DFT results

## cubic In4GeS4 (Pa-3)
r2SCANh results
volume: 26 Å³/atom
experimental value: volume = 24.75 Å³/atom (diffraction)

## trigonal Mg3B4O (P-3m1)
r²SCAN results
volume: 10 Å³/atom

## hexagonal BeKH3 (P63/mmc)
r²SCAN results
volume: 11 Å³/atom
experimental value: BeKH3 (P21/c): volume = 16.82 Å³/atom (diffraction)

## rhombohedral Be6MnC2N2 (R-3m)
r²SCAN results
volume: 7 Å³/atom

## rhombohedral CuNi4Co3Si16 (R-3m)
r²SCAN results
volume: 13 Å³/atom

## Li2O2 (R3m)
r²SCAN results
volume: 9 Å³/atom
experimental value: Li2O2 (P63/mmc): volume = 8.47 Å³/atom (diffraction)

## orthorhombic In3NaRb2Te6 (Ibam)
r2SCAN+rVV10 results
volume: 34 Å³/atom

## rhombohedral La3Sb5Te12 (R3m)
optB86b-vdW results
volume: 35 Å³/atom

## RuBe3AlB (R3m)
r2SCAN+rVV10 results
volume: 9 Å³/atom

## orthorhombic WTeSe (Pnma)
HSE06+D3 results
volume: 21 Å³/atom

## cubic Ga3Zn4B3O13 (P-43n)
r²SCAN results
volume: 11 Å³/atom

## hexagonal W3TiP4 (P-6m2)
r²SCAN results
volume: 16 Å³/atom

## FeAl2(PO4)3 (R3c)
r2SCAN+U results
volume: 11 Å³/atom

## monoclinic HgLuF5 (C2/c)
PBE0 results
volume: 18 Å³/atom

## hexagonal AlGaTm (P-6m2)
GGA-PBEsol results
volume: 19 Å³/atom

## tetragonal ordered CuIn1.5Ga0.5 (P-4m2)
GGA-PBEsol results
volume: 19 Å³/atom

## monoclinic PrK2SbS4 (P21)
r2SCAN+rVV10 results
volume: 27 Å³/atom

## cubic RuFeTi2 (Fm-3m)
r²SCAN results
volume: 14 Å³/atom

## WO3 (Fd-3m)
r²SCAN results
volume: 17 Å³/atom
experimental value: WO3 (P21/c): volume = 13.22 Å³/atom (diffraction)

## orthorhombic Mg6Ge2C3 (Immm)
HSE results
volume: 18 Å³/atom

## monoclinic Zn2CdSb3 (P21/c)
r²SCAN results
volume: 27 Å³/atom

## trigonal ordered W0.5Mo0.5Se0.5S1.5 (P3m1)
r2SCAN+rVV10 results
volume: 19 Å³/atom

## Co4Sb9As3 (R3)
r2SCAN+rVV10 results
volume: 21 Å³/atom

## rhombohedral W4P3Te2 (R3m)
r2SCAN+D4 results
volume: 18 Å³/atom